Simulation summary

GaAlPSb (space group R3m) was studied in PBE (remark: without LO-TO splitting), where its highest-frequency Γ mode without LO–TO splitting equals 362 cm^-1.

Within PET-MAD-S 1.6 (machine-learned potential), cubic Laves phase SrPd2 (space group Fd-3m) is found to have an average volume per atom of 20.2 A^3/atom. Experiment gives it a volume of 19.97 Å³/atom (diffraction).

Within MS2, Li2NbBiO6 (space group R-3, #148) (ε_[0001] = +3%, uniaxial) is found to have a CBM effective mass of 0.65 mₑ.

MgSnO2 (space group Pm, #6) was studied in r2SCAN+rVV10, where its computed Eg^dir equals 1.979 eV.

Within PBE, HfZr3O8 (space group P-4m2) (-4.5% biaxial strain in the (001) plane, other dimensions held) is found to have a hole effective mass (harmonic mean over directions) of 1.078 mₑ, a total energy per atom referenced to zero strain of 91.48 meV per atom and a ⟨σ∥⟩ (tension positive) of -30.76 GPa.

Pb2ZrHfO6 (space group P4mm, #99) was studied in LDA (remark: doubtful: it includes the strain energy of another functional's geometry), where its formation energy from the elements equals -2.81 eV atom⁻¹.

RhSi (space group P21/c, #14) (-1% (100) biaxial strain) was studied in PET-OMAD-S (machine-learned potential), where its average volume per atom equals 12.8 A^3/atom. In experiments on unstrained RhSi (P21/c), the volume is 13.04 Å³/atom (diffraction).

InCrO3 (space group R3c, #161) was studied in PBE, where its formation energy from the elements equals -1.71 eV atom⁻¹.

Within PBEsol, SrMg2Bi2 (space group P-3m1, #164) (constrained to the CaMg2Bi2 lattice) is found to have a C33 of 71.39 GPa, a C44 of 30.78 GPa, a VRH Poisson's ratio of 0.264, a polycrystalline P-wave velocity of 3.624 km s⁻¹, a vt (polycrystal) of 2.051 km s⁻¹ and a Debye characteristic temperature from elastic data of 219.9 K.

Within LDA, MgY2Se4 (space group P-6m2) is found to have a computed band gap of 1.40 eV.

Within PET-OMAD-S (machine-learned potential), HgZn3S4 (space group Pm, #6) (+3% (010) biaxial strain) is found to have a total energy per atom referenced to zero strain of 13.86 meV per atom and a ⟨σ∥⟩ (tension positive) of 3.556 GPa.

Within r2SCAN, InF3 (space group R-3c, #167) (at a pressure of 10 GPa) is found to have a softest optical mode frequency at q = 0 (negative if unstable) of 66.76 cm^-1.

MgCo4O5 (space group I-4m2) was studied in PBEsol, where its average volume per atom equals 10.9 A^3/atom.

Within SevenNet-0 (machine-learned potential), SnGe3S4 (space group Cmmm, #65) is found to have a formation energy from the elements of -0.20 eV atom⁻¹.

wurtzite BN was studied in PBE0@PBE, where its computed band gap equals 7.24 eV. Experimentally, BN (phase not stated) has a band gap of 6.4 eV (300 K, indirect).

Within LDA (VWN), Ru4Co (space group P-3m1) is found to have a density of states within about 0.2 eV of the Fermi energy of 0.933 states/eV per atom, a spin polarisation of the electronic states near the Fermi level of -10.12 % and a maximum local spin moment of 1.448 Bohr magnetons.

A 2D sheet of HfS3 (+2.4% in-plane biaxial strain) was studied in r2SCAN, where its IP equals 6.29 eV.

Ba3Sn2 (space group P43212, #96) was studied in LDA, where its lattice parameter a equals 6.461 Å, its c lattice constant equals 17.61 Å, its mass per unit volume equals 5.866 g cm⁻³ and its nearest-neighbor distance averaged over all atoms equals 3.243 Å.

Within PBEsol, TaNbCo4 (space group R-3m, #166) (ε_[1-100] = -2%, uniaxial) is found to have an average volume per atom of 12.1 A^3/atom.

Within PBEsol, CdZnMo2O8 (space group P2, #3) (biaxially strained by +1.6% in the (100) plane, cell otherwise fixed) is found to have a nearest-neighbor distance averaged over all atoms of 1.874 Å, a shortest Zn nearest-neighbour distance of 2.003 Å and a longest Zn–X distance (X = first-shell neighbor) of 2.446 Å.

Within PBEsol, InGaAlP3 (space group P3m1) (+4.5% shear strain between [0001] and [11-20]) is found to have a total energy per atom referenced to zero strain of 5.017 meV per atom and a τ_shear of 1.617 GPa.

HfZrTiTe6 (space group P3m1, #156) (-1.5% (0001) biaxial strain) was studied in PBE+D3(BJ), where its lattice strain Δd/d0 of the (0001) planes equals 0.868 %.

Within PET-OMat-S (machine-learned potential), γ-TiCu (space group P4/nmm) is found to have an average volume per atom of 14.3 A^3/atom. When TiCu (P4/nmm) is measured, the volume is 14.22 Å³/atom (diffraction).

Within PBE, NiZnSn4 (space group I4/mcm, #140) is found to have a total magnetic moment per atom of 0.00 Bohr magnetons per atom.

Within r2SCAN, pyrite FeS2 (space group Pa-3, #205) is found to have an average volume per atom of 13.1 A^3/atom. As measured, FeS2 (Pa-3) has a volume of 13.24 Å³/atom (diffraction).

Within r2SCAN, Ta3N5 (space group Imm2, #44) (-1.5% (001) biaxial strain) is found to have a CBM effective mass of 1.20 mₑ.

GeSi2O6 (space group C2) (+2.4% uniaxial strain along [001]) was studied in PBEsol, where its CBM effective mass equals 0.53 mₑ.

Within PBE, Ta2V2Ni2C (space group I-4m2, #119) is found to have a lattice parameter a of 8.025 Å and a c lattice constant of 11.21 Å.

Within PBEsol, CsVBr3 (space group P63/mmc, #194) (+4.5% (10-10) biaxial strain) (remark: not the ground state) is found to have a maximum local spin moment of 2.494 Bohr magnetons, a total energy per atom referenced to zero strain of 12.32 meV per atom and a ⟨σ∥⟩ (tension positive) of 1.301 GPa. When unstrained CsVBr3 (CsNiCl3 type, P63/mmc) is measured, the ordered moment is 1.8 μB (for V, extrapolated to 0 K, neutron diffraction).

Within LDA, ZrN (space group P63/mmc) (remark: doubtful) is found to have a Fermi velocity averaged over the Fermi surface of 4.660 10⁵ m/s.

A 2D sheet of VSe2 (+0.8% in-plane biaxial strain) was studied in SevenNet-0 (machine-learned potential) (remark: not the ground state; without LO-TO splitting), where its highest-frequency Γ mode without LO–TO splitting equals 253 cm^-1.

TaNbC2 (space group Pmma, #51) was studied in PBE, where its formation energy from the elements equals -0.47 eV atom⁻¹.